When ScSb (P6₃/mmc) (initial structure: wurtzite) is calculated with DFT-r2SCAN, the volume is 31 Å³ per atom. In experiments on ScSb (Fm-3m), the volume is 24.87 Å³/atom (diffraction). When TiTaO4 (I-4m2) (-0.8% biaxial strain in the (001) plane) is calculated with MACE-MPA-0 (machine-learned potential), the volume is 13 Å³ per atom. When Sn₂SSe₃ (C2/m) (C2/m atomic arrangement with 39% mixed pairs) is calculated with SevenNet-l3i5+D3(BJ) (machine-learned potential), the volume is 31 Å³ per atom. When Pd2Au3In2 (C2/m) is calculated with DFT-r2SCAN, the volume is 18 Å³ per atom. We ran MACE-MPA-0 (machine-learned potential) on TaNb2Si2 (P4/mbm) and found that its volume is 16 Å³ per atom. When Al₂Mo₂AgCu₃ (P4mm) is calculated with SG4, the volume is 14 Å³ per atom. We ran DFT-PBEsol on VNiGe (P6̄m2) and found that its volume is 13 Å³ per atom. We ran DFT (LDA) on CdBrI (P6₃mc) (at a pressure of 4 GPa) and found that its volume is 27 Å³ per atom. When LiAgC₂ (P6̄m2) ((0001) in-plane biaxial strain of -3%) is calculated with DFT-r2SCAN, the volume is 15 Å³ per atom. We ran GAM on stannite Cu₂CdGeTe₄ (uniaxial strain ∥ [001]: +1%) and found that its volume is 32 Å³ per atom. We ran MACE-MPA-0 (machine-learned potential) on MgTiF₆ (Fm3̄m) and found that its volume is 15 Å³ per atom. When Ni₃GeSe₄ (Pc) is calculated with MACE-MPA-0 (machine-learned potential), the volume is 20 Å³ per atom.